* Pb4Sn3Se2Te5 (Cm), Sb substituting for Pb (site 4 of 4), 1 in 12: vdW-DF3-opt1 ΔE_sub 1.17 eV
* Ti4AgIn3 (Fmmm), Al substituting for In (next to 4 Ag and 8 Ti), 1 in 12: DFT-PBEsol ΔE_sub -0.21 eV
* Sc3Cu2Al7 (C2/m): DFT-r2SCAN cell parameter a 9.198 Å, b 5.310 Å, unit cell dimension c 8.784 Å
* orthorhombic Zr20AlSn11 (No. 38): DFT-r2SCAN cell parameter a 11.60 Å, b 14.70 Å, unit cell dimension c 8.502 Å
* hexagonal WNi3 (No. 194), (0001) surface plane, t_film = 8.4 Å: DFT-r2SCAN ⟨d_NN⟩ 2.494 Å, vertical distance between the film's topmost and bottommost nuclei 6.302 Å, closest atom–atom distance 2.485 Å
* InGeS3 (C2/m), sheet, 1 layer: HISS calculated minimum direct band gap 2.374 eV
* hexagonal FeCo4Pt (No. 191), (10-10) surface plane, t_film = 6.9 Å: DFT-HSE06 average DOS within approximately ±0.2 eV of the Fermi level 0.258 states/eV per atom, electron spin polarization in an energy window around E_F -25.11 %, max. atomic spin moment m_s 3.363 μB
* rhombohedral Mg2RhBiO6 (No. 146), Ti_Rh defect, substituted fraction x = 1/4: DFT-HSE06 (remark: doubtful: it includes the strain energy of another functional's geometry) ΔE_sub -6.40 eV
* Pb7S5Se2 (C2/m), In substituting for Pb (site 1 of 4), 1 in 21: DFT-r2SCAN calculated largest gap near E_F 0.765 eV, calculated gap between the highest occupied and lowest unoccupied levels 0.000 eV
* tetragonal CaIr4Zn8 (No. 139): DFT-HSE06 B_0 129 GPa
* Hf2Au3 (P4/nmm), (100) surface, 8.8 Å film: DFT-r2SCAN ⟨d_NN⟩ 2.775 Å, vertical distance between the film's topmost and bottommost nuclei 7.023 Å, closest atom–atom distance 2.701 Å
* orthorhombic Co5PdNi6 (No. 65), v_Co[0] defect (site 1 of 3), 36 atoms per supercell: DFT-r2SCAN average displacement of first-nearest-neighbor atoms away from the defect site -0.014 Å, largest displacement of a host atom 0.031 Å
* Bi2Sb2Te3 (R-3m): DFT (LDA) calculated gap between the highest occupied and lowest unoccupied levels 0.000 eV
* triclinic Ag2CuPO4 (No. 1): DFT-r2SCAN calculated largest gap near E_F 0.618 eV, calculated gap between the highest occupied and lowest unoccupied levels 0.618 eV
* trigonal MgCd3S3Se (No. 156), (11-20) surface plane, t_film = 8.3 Å: DFT-r2SCAN calculated minimum direct band gap 2.424 eV
* orthorhombic V3C (No. 62), (100) surface plane, t_film = 8.2 Å: DFT-r2SCAN average DOS within approximately ±0.2 eV of the Fermi level 0.831 states/eV per atom
* tetragonal FeCoNi3 (No. 107), (110) surface plane, t_film = 3.5 Å: DFT (LDA) total magnetic moment per atom 1.34 μB/atom
* hexagonal titanium aluminum carbide 312 (No. 194), Pb_Ti defect (6-fold site), substituted fraction x = 1/24: DFT-r2SCAN ΔE_sub 8.84 eV
* monoclinic InGa4AlSb6 (No. 6): DFT-r2SCAN calculated largest gap near E_F 0.370 eV, calculated gap between the highest occupied and lowest unoccupied levels 0.370 eV
* USi3 (Pm-3m): DFT-PBEsol average DOS within approximately ±0.4 eV of the Fermi level 0.807 states/eV per atom
* orthorhombic HfW2RuO8 (No. 35), N_O defect (site 1 of 4), substituted fraction x = 1/16: MGGAC average DOS within approximately ±0.4 eV of the Fermi level 0.294 states/eV per atom
* ZrSnS4 (Imma), (110) surface, 10.3 Å film: DFT (LDA) ionization potential (IP) 6.40 eV
* orthorhombic CaMg5Ag2 (No. 71): r2SCAN+SOC average DOS within approximately ±0.2 eV of the Fermi level 0.465 states/eV per atom
* zinc-blende InAs (F-43m): DFT-HSE06 calculated largest gap near E_F 0.505 eV, calculated gap between the highest occupied and lowest unoccupied levels 0.505 eV [measured: band gap 0.42 eV (zinc blende)]
* cubic V2MoMn (No. 225): DFT-HSE06 average DOS within approximately ±0.2 eV of the Fermi level 0.578 states/eV per atom, avg. Fermi velocity v_F 5.493 10⁵ m/s
* orthorhombic BaZnSe2 (No. 62), (001) surface plane, t_film = 22.8 Å: DFT-HSE06 calculated VBM–CBM gap 2.56 eV
* inverse perovskite Sr3GeO (No. 62), (001) surface plane, t_film = 7.1 Å: DFT-HSE06 E_vac − E_CBM 1.66 eV
* monoclinic Ag2HgSiSe3Te (No. 8), (010) surface plane, t_film = 16.7 Å: DFT (LDA) calculated minimum direct band gap 0.586 eV
* MgLaYAl (F-43m), (110) surface, 5.3 Å film: DFT-r2SCAN ⟨d_NN⟩ 3.172 Å, vertical distance between the film's topmost and bottommost nuclei 3.517 Å, closest atom–atom distance 3.100 Å
* monoclinic SnGeSi7C3 (No. 8): MS2 (remark: doubtful: it includes the strain energy of another functional's geometry) formation energy referenced to the Cm phases of Ge2Si7C3 and Sn2Si7C3 49.13 meV atom⁻¹
* SrAu2AgAl2, thin film exposing the (11-20) face, ~9 Å thick, outermost Ag replaced by Mg: DFT-PBEsol E_vac − E_F 3.87 eV
* graţianite (MnBi2S4), v_Bi[0] defect (7-fold site), 28 atoms per supercell, pure elements as reference: DFT (LDA) (remark: not the ground state; doubtful: it includes the strain energy of another functional's geometry) ΔE_f 1.68 eV